{"formula": "AgVAs2O7", "sg": "P-1", "xc": "PBE+U", "lattice constant a [Å]": 6.781, "lattice constant b [Å]": 6.792, "lattice constant c [Å]": 7.105}
{"formula": "TaNbO5", "sg": "Pm", "xc": "LDA", "lattice constant a [Å]": 3.800, "lattice constant b [Å]": 3.819, "lattice constant c [Å]": 6.710, "density [g/cm³]": 6.275, "mean distance to the nearest neighbour [Å]": 1.905, "β of the conventional cell [°]": 105.9}
{"formula": "BaSrTi2O6", "sg": "P4/mmm", "xc": "PBE", "lattice constant a [Å]": 3.988, "lattice constant c [Å]": 7.972, "density [g/cm³]": 5.456, "mean distance to the nearest neighbour [Å]": 2.146, "shortest distance from Ba to its first shell of neighbours [Å]": 2.820, "longest distance from Ba to its first shell of neighbours [Å]": 2.868}
{"formula": "ordered Ge0.5Si0.5O2", "sg": "P-6m2", "xc": "PBEsol", "remark": "doubtful", "lattice constant a [Å]": 5.474, "lattice constant c [Å]": 8.938}
{"formula": "GaB5N4P2", "sg": "Amm2", "case": "P = 3 GPa", "xc": "PBE+D3(BJ)", "lattice constant a [Å]": 6.147, "lattice constant b [Å]": 2.807, "lattice constant c [Å]": 15.07, "density [g/cm³]": 3.088, "mean distance to the nearest neighbour [Å]": 1.566, "shortest distance from P to its first shell of neighbours [Å]": 1.720}
{"formula": "silicon(IV) oxide", "sg": "P6322", "case": "+0.75% equibiaxial strain in (11-20)", "xc": "PBE", "lattice constant a [Å]": 5.128, "lattice constant c [Å]": 8.693, "density [g/cm³]": 2.025, "mean distance to the nearest neighbour [Å]": 1.624, "shortest distance from Si to its first shell of neighbours [Å]": 1.622, "longest distance from Si to its first shell of neighbours [Å]": 1.626, "experiment": "unstrained SiO2 (amorphous, fused quartz): density 2200 kg/m³ (298 K); unstrained SiO2 (β-tridymite (intermediate), P6322): a = 5.01 Å"}
{"formula": "Sr2NbTiO6", "sg": "P4/mmm", "xc": "PBE", "lattice constant a [Å]": 4.005, "lattice constant c [Å]": 8.016, "density [g/cm³]": 5.322, "mean distance to the nearest neighbour [Å]": 2.148, "shortest distance from O to its first shell of neighbours [Å]": 1.995, "longest distance from O to its first shell of neighbours [Å]": 2.012}
{"formula": "NaAgNb2O6", "sg": "R3", "case": "P = 2 GPa", "xc": "PBEsol", "lattice constant a [Å]": 5.465, "lattice constant c [Å]": 13.69, "density [g/cm³]": 5.808, "mean distance to the nearest neighbour [Å]": 1.992, "mean distance from the Ag site to its 6 nearest neighbours [Å]": 2.529}
{"formula": "Ge2N2O", "sg": "Cmc21", "case": "-1% equibiaxial strain in (100)", "xc": "PBE", "lattice constant a [Å]": 9.473, "lattice constant b [Å]": 5.781, "lattice constant c [Å]": 5.127, "density [g/cm³]": 4.478, "mean distance to the nearest neighbour [Å]": 1.802, "shortest distance from Ge to its first shell of neighbours [Å]": 1.781, "experiment": "Ge2N2O (Cmc21): a = 9.312, b = 5.755, c = 5.105 Å (time-of-flight neutron diffraction, on the paper's own axes)"}
{"formula": "SnSi2O6", "sg": "C2", "case": "ε_[100] = -2%, uniaxial", "xc": "LDA", "lattice constant a [Å]": 8.854, "lattice constant b [Å]": 4.791, "lattice constant c [Å]": 5.650, "density [g/cm³]": 3.754, "mean distance to the nearest neighbour [Å]": 1.655, "shortest distance from Si to its first shell of neighbours [Å]": 1.615}
{"formula": "Mn3Sn3SiO8", "sg": "Cmc21", "xc": "PBE+U", "lattice constant a [Å]": 7.309, "lattice constant b [Å]": 12.43, "lattice constant c [Å]": 13.02}
{"formula": "titanium(II) chloride", "sg": "P-3m1", "xc": "PBE+D3(BJ)", "lattice constant a [Å]": 3.244, "lattice constant c [Å]": 6.259, "density [g/cm³]": 3.458, "mean distance to the nearest neighbour [Å]": 2.461, "shortest distance from Cl to its first shell of neighbours [Å]": 2.461, "longest distance from Cl to its first shell of neighbours [Å]": 2.461, "experiment": "a = 3.561, c = 5.875 Å, density 3.13 g/cm³ (298 K, printed as relative density)"}
{"formula": "NaLi2H3", "sg": "P-3m1", "case": "ε_[11-20] = +2%, uniaxial", "xc": "PBEsol", "lattice constant a [Å]": 3.033, "lattice constant c [Å]": 7.417, "density [g/cm³]": 1.108, "mean distance to the nearest neighbour [Å]": 2.097, "shortest distance from Li to its first shell of neighbours [Å]": 2.060, "longest distance from Li to its first shell of neighbours [Å]": 2.105}
{"formula": "trigonal elemental selenium", "sg": "P3221", "xc": "PBE+D3(BJ)", "lattice constant a [Å]": 4.062, "lattice constant c [Å]": 5.134, "density [g/cm³]": 5.364, "mean distance to the nearest neighbour [Å]": 2.444, "shortest distance from Se to its first shell of neighbours [Å]": 2.444, "longest distance from Se to its first shell of neighbours [Å]": 2.444, "experiment": "a = 4.366, c = 4.954 Å (gray hexagonal), density 4.81 g/cm³ (hexagonal chains, 298 K)"}
{"formula": "SnGeN2", "sg": "Ima2", "xc": "PBE", "lattice constant a [Å]": 5.708, "lattice constant b [Å]": 7.811, "lattice constant c [Å]": 5.154, "density [g/cm³]": 6.340, "mean distance to the nearest neighbour [Å]": 1.975, "shortest distance from Ge to its first shell of neighbours [Å]": 1.845}
{"formula": "MnZn3", "sg": "P4/mmm", "case": "+1.6% equibiaxial strain in (001)", "xc": "PBEsol", "lattice constant a [Å]": 3.858, "lattice constant c [Å]": 3.539, "density [g/cm³]": 7.916, "mean distance to the nearest neighbour [Å]": 2.618, "shortest distance from Mn to its first shell of neighbours [Å]": 2.618, "longest distance from Mn to its first shell of neighbours [Å]": 2.728}